Simulation summary

| Compound | Space group | Theory | Result | measured |
|---|---|---|---|---|
| H₃KSn | #11 | r2SCAN shifted to the HSE06 gap | long-wavelength refractive index 2.07; high-frequency dielectric constant 4.29; n(589 nm) 2.27; birefringence Δn at long wavelengths 0.145; birefringence value (Δn) at λ = 589 nm 0.278; direct optical absorption onset E_onset at 1 μm⁻¹ 2.66 eV | - |
| SnGe2Se3 | P21/m | r2SCAN+rVV10 shifted to the HSE06 gap | long-wavelength refractive index 3.90; high-frequency dielectric constant 15.2; n(589 nm) 5.17; birefringence Δn at long wavelengths 0.261; birefringence value (Δn) at λ = 589 nm 1.091; direct optical absorption onset E_onset at 1 μm⁻¹ 1.21 eV | - |
| LiVCoGa | F-43m | r2SCAN shifted to the HSE06 gap | long-wavelength refractive index 5.20; high-frequency dielectric constant 27.1; n(589 nm) 5.48; direct optical absorption onset E_onset at 1 μm⁻¹ 1.37 eV; calculated offset of the absorption onset above the band gap 0.02 eV; direct optical absorption onset E_onset at 10 μm⁻¹ 1.60 eV | - |
| BaBi₂CaZn | #36 | r2SCAN+rVV10 shifted to the HSE06 gap | long-wavelength refractive index 3.77; high-frequency dielectric constant 14.2; n(589 nm) 4.83; birefringence Δn at long wavelengths 0.036; birefringence value (Δn) at λ = 589 nm 0.647; direct optical absorption onset E_onset at 1 μm⁻¹ 0.50 eV | - |
| O₅PRu | #15 | r2SCAN shifted to the HSE06 gap | long-wavelength refractive index 2.76; high-frequency dielectric constant 7.60; n(589 nm) 3.65; birefringence Δn at long wavelengths 1.158; birefringence value (Δn) at λ = 589 nm 2.144; direct optical absorption onset E_onset at 1 μm⁻¹ 1.82 eV | - |
| C₄Cd₃O₁₂Sr | #155 | r2SCAN shifted to the HSE06 gap | long-wavelength refractive index 1.69; high-frequency dielectric constant 2.85; n(589 nm) 1.71; birefringence Δn at long wavelengths 0.171; birefringence value (Δn) at λ = 589 nm 0.181; reciprocal dispersive power 56 | - |
| BiKO₁₂P₄ | #14 | r2SCAN shifted to the HSE06 gap+SOC | long-wavelength refractive index 1.69; high-frequency dielectric constant 2.87; n(589 nm) 1.72; birefringence Δn at long wavelengths 0.018; birefringence value (Δn) at λ = 589 nm 0.020; reciprocal dispersive power 44 | - |
| PbTe | #8 | r2SCAN+rVV10 shifted to the HSE06 gap | long-wavelength refractive index 3.86; high-frequency dielectric constant 14.9; n(589 nm) 5.66; birefringence Δn at long wavelengths 0.364; birefringence value (Δn) at λ = 589 nm 0.414; direct optical absorption onset E_onset at 1 μm⁻¹ 1.47 eV | PbTe (Fm-3m): refractive index = 5.63 (high-frequency optical limit), electronic permittivity = 32.8 |
| La7CoCl12 | R-3 | r2SCAN+rVV10 shifted to the HSE06 gap | long-wavelength refractive index 2.87; high-frequency dielectric constant 8.24; n(589 nm) 2.01; birefringence Δn at long wavelengths 0.324; birefringence value (Δn) at λ = 589 nm 0.108; direct optical absorption onset E_onset at 1 μm⁻¹ 0.63 eV | - |
| Na8TiP4 | Fd-3m | r2SCAN shifted to the HSE06 gap | long-wavelength refractive index 2.50; high-frequency dielectric constant 6.24; n(589 nm) 3.19; direct optical absorption onset E_onset at 1 μm⁻¹ 2.16 eV; calculated offset of the absorption onset above the band gap 0.09 eV; direct optical absorption onset E_onset at 10 μm⁻¹ 2.26 eV | - |
| FOSm | #62 | r2SCAN shifted to the HSE06 gap | long-wavelength refractive index 1.85; high-frequency dielectric constant 3.43; n(589 nm) 1.87; birefringence Δn at long wavelengths 0.007; birefringence value (Δn) at λ = 589 nm 0.007; reciprocal dispersive power 57 | FOSm (phase not stated): refractive index = 1.82 (at 589 nm) |
| Ag₃BiS₃ | #161 | r2SCAN shifted to the HSE06 gap | long-wavelength refractive index 2.86; high-frequency dielectric constant 8.16; n(589 nm) 3.25; birefringence Δn at long wavelengths 0.061; birefringence value (Δn) at λ = 589 nm 0.106; direct optical absorption onset E_onset at 1 μm⁻¹ 2.39 eV | - |
| F₆FeSn₂ | #14 | r2SCAN+U shifted to the HSE06 gap | long-wavelength refractive index 1.63; high-frequency dielectric constant 2.67; n(589 nm) 1.67; birefringence Δn at long wavelengths 0.020; birefringence value (Δn) at λ = 589 nm 0.024; reciprocal dispersive power 26 | - |
| Ag3OF2 | C2/m | r2SCAN shifted to the HSE06 gap | long-wavelength refractive index 2.99; high-frequency dielectric constant 8.92; n(589 nm) 2.49; birefringence Δn at long wavelengths 1.330; birefringence value (Δn) at λ = 589 nm 0.861; direct optical absorption onset E_onset at 1 μm⁻¹ 1.45 eV | - |
| Fe₂O₁₂S₄Sr | #10 | r2SCAN+U shifted to the HSE06 gap | long-wavelength refractive index 1.86; high-frequency dielectric constant 3.46; n(589 nm) 1.94; birefringence Δn at long wavelengths 0.049; birefringence value (Δn) at λ = 589 nm 0.046; reciprocal dispersive power 12 | - |
| MnO₁₁Rb₂U₃ | #167 | r2SCAN+U shifted to the HSE06 gap | long-wavelength refractive index 2.14; high-frequency dielectric constant 4.56; n(589 nm) 2.24; birefringence Δn at long wavelengths 0.027; birefringence value (Δn) at λ = 589 nm 0.028; reciprocal dispersive power 13 | - |
| Cl₆HgPbTl₂ | #146 | r2SCAN+rVV10 shifted to the HSE06 gap | long-wavelength refractive index 2.06; high-frequency dielectric constant 4.26; n(589 nm) 2.16; birefringence Δn at long wavelengths 0.057; birefringence value (Δn) at λ = 589 nm 0.067; reciprocal dispersive power 13 | - |
| C₁₁H₈N₂ | #43 | r2SCAN+rVV10 shifted to the HSE06 gap | long-wavelength refractive index 1.87; high-frequency dielectric constant 3.48; n(589 nm) 1.94; birefringence Δn at long wavelengths 0.648; birefringence value (Δn) at λ = 589 nm 0.775; reciprocal dispersive power 14 | - |
| BeLi₂Se₄Si | #82 | r2SCAN shifted to the HSE06 gap | long-wavelength refractive index 2.27; high-frequency dielectric constant 5.14; n(589 nm) 2.37; birefringence Δn at long wavelengths 0.012; birefringence value (Δn) at λ = 589 nm 0.020; reciprocal dispersive power 18 | - |
| 6H-CSi | - | r2SCAN shifted to the HSE06 gap | long-wavelength refractive index 2.50; high-frequency dielectric constant 6.25; n(589 nm) 2.57; birefringence Δn at long wavelengths 0.034; birefringence value (Δn) at λ = 589 nm 0.041; reciprocal dispersive power 31 | refractive index = 2.7 (6H), electronic permittivity = 6.7 (6H, 300 K), size of the birefringence = 0.043 (6-layer polytype, at 589 nm, Thibault's sodium-light value) |
| Cl₆NdPr | #174 | r2SCAN+rVV10 shifted to the HSE06 gap | long-wavelength refractive index 1.92; high-frequency dielectric constant 3.69; n(589 nm) 1.96; birefringence Δn at long wavelengths 0.037; birefringence value (Δn) at λ = 589 nm 0.039; reciprocal dispersive power 36 | - |
| Na2Gd2Ti3O10 | I4/mmm | r2SCAN shifted to the HSE06 gap | long-wavelength refractive index 2.11; high-frequency dielectric constant 4.44; n(589 nm) 2.17; birefringence Δn at long wavelengths 0.036; birefringence value (Δn) at λ = 589 nm 0.033; reciprocal dispersive power 26 | - |
| CuFeO₆Pb₂Sr₂ | #26 | r2SCAN+U shifted to the HSE06 gap | long-wavelength refractive index 2.32; high-frequency dielectric constant 5.38; n(589 nm) 2.47; birefringence Δn at long wavelengths 0.094; birefringence value (Δn) at λ = 589 nm 0.123; direct optical absorption onset E_onset at 1 μm⁻¹ 3.05 eV | - |
| GaI₄Sc | #12 | r2SCAN+rVV10 shifted to the HSE06 gap | long-wavelength refractive index 2.45; high-frequency dielectric constant 5.98; n(589 nm) 3.00; birefringence Δn at long wavelengths 0.389; birefringence value (Δn) at λ = 589 nm 1.176; direct optical absorption onset E_onset at 1 μm⁻¹ 1.97 eV | - |
| F₁₀Pb₄Sn | #166 | r2SCAN shifted to the HSE06 gap | long-wavelength refractive index 1.83; high-frequency dielectric constant 3.34; n(589 nm) 1.87; birefringence Δn at long wavelengths 0.000; birefringence value (Δn) at λ = 589 nm 0.001; reciprocal dispersive power 30 | - |
| C₅H₇N₃O₄ | #2 | r2SCAN+rVV10 shifted to the HSE06 gap | long-wavelength refractive index 1.69; high-frequency dielectric constant 2.84; n(589 nm) 1.72; birefringence Δn at long wavelengths 0.374; birefringence value (Δn) at λ = 589 nm 0.409; reciprocal dispersive power 27 | - |
| Ca₄S₅Sr | #12 | r2SCAN shifted to the HSE06 gap | long-wavelength refractive index 2.11; high-frequency dielectric constant 4.47; n(589 nm) 2.19; birefringence Δn at long wavelengths 0.000; birefringence value (Δn) at λ = 589 nm 0.000; reciprocal dispersive power 20 | - |
| AuScTe2 | P-421m | r2SCAN+rVV10 shifted to the HSE06 gap | long-wavelength refractive index 3.85; high-frequency dielectric constant 14.8; n(589 nm) 5.27; birefringence Δn at long wavelengths 0.325; birefringence value (Δn) at λ = 589 nm 1.110; direct optical absorption onset E_onset at 1 μm⁻¹ 0.75 eV | - |
| GdNaSTe | #160 | r2SCAN+rVV10 shifted to the HSE06 gap | long-wavelength refractive index 2.53; high-frequency dielectric constant 6.39; n(589 nm) 2.85; birefringence Δn at long wavelengths 0.176; birefringence value (Δn) at λ = 589 nm 0.353; direct optical absorption onset E_onset at 1 μm⁻¹ 2.44 eV | - |
| Cs₂F₄O₂Re | #12 | r2SCAN shifted to the HSE06 gap | long-wavelength refractive index 1.72; high-frequency dielectric constant 2.94; n(589 nm) 1.75; birefringence Δn at long wavelengths 0.363; birefringence value (Δn) at λ = 589 nm 0.406; reciprocal dispersive power 32 | - |
| MnAl2(PO4)2(OH)2·8H2O | P-1 | r2SCAN+U shifted to the HSE06 gap | long-wavelength refractive index 1.54; high-frequency dielectric constant 2.38; n(589 nm) 1.55; birefringence Δn at long wavelengths 0.019; birefringence value (Δn) at λ = 589 nm 0.020; reciprocal dispersive power 85 | - |
| Fr₂Ga₃ | #139 | r2SCAN shifted to the HSE06 gap+SOC | long-wavelength refractive index 4.30; high-frequency dielectric constant 18.5; n(589 nm) 3.97; birefringence Δn at long wavelengths 0.294; birefringence value (Δn) at λ = 589 nm 0.694; direct optical absorption onset E_onset at 1 μm⁻¹ 0.73 eV | - |